Calculated properties

- Mn2P2O7 (manganous pyrophosphate) (C2/m), initial space group C2/m: DFT (LDA) shortest distance from Mn to another atom 2.078 Å
- hexagonal tungsten mononitride (P-6m2), +2.4% isotropic strain within the (0001) plane: DFT-PBE lattice constant a 2.940 Å, lattice constant c 2.855 Å, density 15.37 g/cm³, mean distance to the nearest neighbour 2.218 Å, shortest distance from W to its first shell of neighbours 2.218 Å, longest distance from W to its first shell of neighbours 2.218 Å; vs experiment: unstrained WN (delta, hexagonal, P-6m2): a = 2.893, c = 2.826 Å; unstrained WN (hexagonal, P-6m2): density 15940 kg/m³
- Ni2FeO3 (P-3m1): DFT (LDA) (remark: doubtful: it includes the strain energy of another functional's geometry) formation energy -0.80 eV/atom
- ordered Hf0.75Ti0.25N (Pm-3m), uniaxial [111] strain of +0.5%: SevenNet-l3i5 (machine-learned potential) energy relative to the unstrained cell 0.232 meV/atom, uniaxial stress, positive in tension 1.315 GPa
- TaHfC2 (P4/mmm), 5 GPa: PET-OMAD-S (machine-learned potential) volume 11.3 Å³/atom
- NaNbO3 (sodium niobium oxide) (R3m): GW (G0W0@PBE) calculated band gap 3.86 eV; vs experiment: NaNbO3 (perovskite, Pbcm): band gap 3.3 eV
- Sn3MgO4 (Cm), uniaxial [001] strain of +1.2%: PBE+D3(BJ) lowest optical phonon at the zone centre (negative if imaginary) 27.18 cm⁻¹
- MnZnTe2 (R3m): DFT-PBEsol (remark: not the ground state; doubtful: it includes the strain energy of another functional's geometry) formation energy -0.11 eV/atom
- corundum-type gallia, uniaxial [1-100] strain of +1.5%, laterally clamped: DFT-PBEsol mean electron effective mass 0.22 m_e; vs experiment: Ga2O3 (alpha (corundum, rhombohedral), R-3c): electron mass 0.297 m_e (film, in the basal plane, infrared ellipsometry)
- Cr2OTeCl2 (Pmm2): DFT-PBE net magnetic moment 1.09 μB/atom
- InAl2P3 (P3m1), -1.2% biaxial strain in the (0001) plane: hybrid DFT (HSE06) calculated band gap 1.87 eV
- ordered Sn0.125Si0.375Ge0.5 (P-43m), -2% isotropic strain within the (001) plane: DFT-PBEsol (remark: doubtful: the gap is so narrow that the bands may be crossed or inverted) calculated smallest direct gap 0.140 eV